We ran HSE06@PBE on SiO2 (C2/c) (-1.6% uniaxial strain parallel to [001]) and found that its theoretical E_g (direct) is 7.546 eV. Experiment gives unstrained SiO2 (P42/mnm) an optical gap of 8.75 eV (single crystal, 290 K, optical absorption threshold).
When the copper scandium aluminum oxide Cu2ScAlO4 (P2/m) is calculated with DFT-PBEsol (remark: without LO-TO splitting), the maximum zone-center phonon frequency (no LO-TO splitting) is 719 cm^-1.
We ran GW (G0W0@PBE) on cubic SrTiO3 (Pm-3m) and found that its theoretical E_g (direct) is 3.669 eV. Measurements on it find a smallest direct gap of 3.75 eV (cubic perovskite, Γ-Γ).
We ran WC on the hafnium titanium oxide HfTiO4 (Pmn21) (under 6 GPa pressure) and found that its theoretical VBM–CBM gap is 2.18 eV. When HfTiO4 (orthorhombic, Pbcn) is measured, the optical gap is 3.42 eV (nanostructure, nanocrystalline sputtered film, allowed indirect transition, optical transmission).
We ran DFT-PBE on Sn4SSeTe6 (Pm) (remark: doubtful: it includes the strain energy of another functional's geometry) and found that its E_f is -0.08 eV per atom.
We ran RPBE on the scandium niobium hydride ScNbH2 (Pmmm) (+0.8% uniaxial strain parallel to [100]) and found that its density of electronic states g(E) within roughly 0.2 eV on either side of the Fermi level is 0.463 states/eV per atom.
We ran PBE+D3(BJ) on GaVS2Se2 (Pm) (+2.4% shear strain between [001] and [010]) and found that its magnetic moment is 0.05 μB/atom.
When InSbS4 (Cmmm) (at 8 GPa) is calculated with LAK (remark: doubtful), the density of electronic states g(E) within roughly 0.2 eV on either side of the Fermi level is 0.084 states/eV per atom.
When SnSSe (R3m) (on the lattice of WSSe) is calculated with PBE+D3(BJ), the density of electronic states g(E) within roughly 0.2 eV on either side of the Fermi level is 0.574 states/eV per atom and the average electron speed at the Fermi level is 7.265 10⁵ m/s.
We ran MACE-MPA-0 (machine-learned potential) on the yttrium indium gallium oxide Y2InGaO6 (P-6m2) (biaxially strained by -1% in the (0001) plane) and found that its strain energy per atom is 1.688 meV/atom and its average in-plane stress (tensile positive) is -2.007 GPa.
When MnHgSSe (P3m1) (under 1 GPa pressure) is calculated with DFT-PBEsol, the relative volume variation is -1.654 %.
We ran PBEsol+D3 on the magnesium zinc telluride MgZn2Te3 (P3m1) (remark: doubtful: it includes the strain energy of another functional's geometry) and found that its E_f is -0.48 eV per atom.
When InBSCl4 (F-43m) is calculated with DFT-PBE, the volume per atom is 26.6 Å^3/atom.
We ran revPBE+D3(BJ) on the zinc lead oxide ZnPb3O4 (P4mm) and found that its effective mass of electrons is 0.38 m_0.
When Ag4SrCS (P-6m2) is calculated with PBE+D3(BJ) (remark: doubtful: it includes the strain energy of another functional's geometry), the E_f is 0.51 eV per atom.
We ran DFT-PBE on B20 RuGe (P213) (+2% biaxial strain in the (111) plane) and found that its strain energy per atom is 11.74 meV/atom and its average in-plane stress (tensile positive) is 6.622 GPa.
When BiP3Se2Te4 (Imm2) is calculated with PET-OMAD-S (machine-learned potential), the E_f is 0.10 eV per atom.
We ran PET-OMat-S (machine-learned potential) on the indium gallium aluminum nitride In2GaAlN4 (I-4) and found that its volume per atom is 13.4 Å^3/atom.
We ran vdW-DF-cx on a two-dimensional structure of magnesium iodide MgI2 (uniaxially strained in-plane by -0.8%, normal to a shortest lattice vector) and found that its frequency of the lowest Γ-point optical mode (negative values denote imaginary frequencies) is 62.34 cm^-1.
When the vanadium molybdenum nitride VMoN2 (P4/mmm) (under 3 GPa pressure) is calculated with revTPSS, the theoretical VBM–CBM gap is 0.00 eV.
When Ga3P2As (P3m1) (+3.6% shear strain between [1-100] and [0001]) is calculated with PW91, the directionally averaged hole effective mass (harmonic mean) is 0.177 m_0.
We ran optB88-vdW on W2Mo2Se3Te5 (P3m1) and found that its theoretical E_g (direct) is 0.369 eV.
When phenacite-type Ge3N4 (uniaxially strained by +2% along [0001], zero transverse strain) is calculated with HSE06@PBE, the theoretical E_g (direct) is 3.106 eV.
When Li2Ni2CS (P4mm) is calculated with MACE-MPA-0 (machine-learned potential), the volume per atom is 13.0 Å^3/atom.
We ran DFT-PBEsol on Zn2SSe (P3m1) (-2.25% uniaxial strain along [0001]) and found that its volume per atom is 20.6 Å^3/atom.
We ran DFT-HSE06 on Cd4SSe2Te (P3m1) ((0001)-plane biaxial strain: +1%, cell clamped out of plane) and found that its theoretical E_g (direct) is 0.633 eV.
When Sn2S3Se (Cm) (Cm order) is calculated with r2SCAN+rVV10 (remark: doubtful: it includes the strain energy of another functional's geometry), the total-energy difference E − E(ordered P2/m) is 0.114 meV/atom.
We ran DFT-r2SCAN on the Ag-Cu-Al compound AgCu2Al (R-3m) (remark: doubtful: it includes the strain energy of another functional's geometry) and found that its E_f is -0.06 eV per atom.
When PNbS4 (P-6m2) is calculated with PBE+D3(BJ), the density ρ is 3.871 g/cc, the mean nearest-neighbour distance is 2.436 Å, the length of lattice vector a is 3.235 Å, the unit-cell parameter c is 11.94 Å and the ⟨d⟩ from the P site to its 6 NNs is 2.421 Å.
We ran DFT-PBEsol on Co2RhNi (Cmmm) and found that its volume per atom is 11.3 Å^3/atom.
We ran DFT-PBEsol on MgCoGeO4 (Imma) (+1% biaxial strain in the (010) plane) and found that its length of lattice vector a is 5.929 Å, its unit cell dimension b is 5.828 Å, its unit-cell parameter c is 8.418 Å, its density ρ is 5.021 g/cc, its mean nearest-neighbour distance is 1.934 Å and its minimum first-shell distance around O is 1.866 Å.
We ran DFT-PBE on Al5Ga3N8 (P-4) (-2.4% biaxial strain in the (100) plane) and found that its unit-cell parameter c is 8.699 Å, its density ρ is 4.389 g/cc, its mean nearest-neighbour distance is 1.901 Å, its minimum first-shell distance around Al is 1.886 Å, its d_max from Al to its first coordination shell is 1.897 Å and its perpendicular strain ε_⊥ along the (100) normal is 2.399 %.